When TiTaRu2 in P4/mmm is calculated with AM05, the cell volume per atom is 15 Å3/atom.

When TaNi2 in I4/mmm is calculated with WC, the cell volume per atom is 13 Å3/atom. In experiments on it, the volume is 13.23 Å³/atom (diffraction).